First-principles data

| Crystal | Symmetry | experimental value | Functional | Mean atomic volume [Å³/atom] |
|---|---|---|---|---|
| LiIn2VCl5 | Cmc21 | - | r²SCAN+U+rVV10 | 24.8 |
| IrAgCl₂F₄ | C2/m | - | r²SCAN | 17.0 |
| In₄IrEu | Cmcm | volume = 23.69 Å³/atom (293 K, diffraction) | r²SCAN | 23.7 |
| Tl4Ca3Cl10 | I4/mmm | - | r²SCAN+rVV10 | 30.2 |
| Fe₂Y₂Si₂C | C2/m | - | r²SCAN | 15.7 |
| Ba₂PtO₈H₈ | Pbca | - | r²SCAN | 10.2 |
| HfRh2Pd | P4/mmm | - | r²SCAN | 15.2 |
| PdDyGe | Pmmn | - | r²SCAN | 19.3 |
| SnCu₂Sc₆ | Immm | - | r²SCAN | 21.2 |
| In₁₂AgSr₄ | Im3̄m | - | r²SCAN | 27.6 |
| Zn₂CuTa | P4/mmm | - | r²SCAN | 14.1 |
| Re₂Sr₂BaO₉ | R3̄m | - | r²SCAN | 13.0 |
| Ir₃Ni₃Ta₂ | Pmmm | - | r²SCAN | 13.5 |
| Cr₃P₄O₁₄ | P1̄ | - | r²SCAN+U | 11.6 |
| MgRhTe | F-43m | - | r²SCAN | 20.0 |
| Rh₃PtLi₃O₈ | R3̄m | - | r²SCAN | 10.2 |
| C₂H₉N₄NaO₃S | P1̄ | volume = 10.42 Å³/atom (296 K, diffraction) | r²SCAN+rVV10 | 9.7 |
| KLiMoCl6 | Cc | - | r²SCAN+U+rVV10 | 26.5 |
| AlAg₂Ca₈ | C2/m | - | r²SCAN | 33.0 |
| (C₂H₁₀N₂)Br₂ | C2/m | volume = 10.63 Å³/atom (100 K, diffraction) | r²SCAN+rVV10 | 10.5 |
| Hf₈NiTe₆ | Pmmn | - | r²SCAN | 24.9 |
| Cu₂IrBa₈ | C2/m | - | r²SCAN+rVV10 | 48.6 |
| Na3Yb2(BO3)3 | Amm2 | - | r²SCAN | 10.8 |
| SbICl₄ | P1 | - | r²SCAN+rVV10 | 34.1 |
| Au₂Ag₄La₃ | C2/m | - | r²SCAN | 24.5 |
| Cu₂Pt₈Sb | C2/m | - | r²SCAN | 15.2 |
| Ga₅La₃ | Cmcm | - | r²SCAN | 24.9 |
| CsLiEu2O4 | Cmcm | - | r²SCAN | 16.0 |
| RhBa₂O₄ | I4₁/acd | - | r²SCAN | 15.3 |
| FeNiPd4 | C2/m | - | r²SCAN | 14.0 |
| C₁₈H₁₈BNO | P1̄ | - | r²SCAN+rVV10 | 8.7 |
| Au₃K₄I | R3̄m | - | r²SCAN | 33.0 |